DFT results

formula  symmetry  system  theory  remark  result  experiment
Ba2In2O5  Pmm2  -  DFT (r2SCAN)  doubtful: it includes the strain energy of another functional's geometry  ΔHf -2.3 eV atom⁻¹  -
OsGa3  P4_2/mnm, tetragonal  -  DFT (PBEsol)  -  volume 18 Å³/atom  -
hexagonal Ag2O  -  -  revPBE+D3(BJ)  -  volume 14 Å³/atom  Ag2O (Pn-3m): volume 17.50 Å³/atom (diffraction)
ScInSnSiO7  P1, triclinic  -  MACE-MPA-0 (machine-learned potential)  without LO-TO splitting  highest Γ-point phonon frequency 910 1/cm  -
AlB2-type ThAl2  -  uniaxially strained by +1.2% along [0001]  DFT (r2SCAN)  -  lowest zone-center optical phonon frequency (negative if imaginary) 140.6 1/cm  -
ordered NiGe0.25Si0.75  Pm, monoclinic  (001) in-plane biaxial strain of -1.5%  PET-OMat-S (machine-learned potential)  -  volume 12 Å³/atom  -
InTe  I4/mcm, tetragonal  -  DFT (PBEsol)  -  volume 30 Å³/atom  InTe (Fm-3m): volume 29.22 Å³/atom (diffraction)
2H-WSe2  -  -  GW (G0W0@PBE)  doubtful  computed smallest direct gap 2.008 eV  smallest direct gap 1.71 eV (2H, 77 K, A exciton transition energy, exciton binding not added)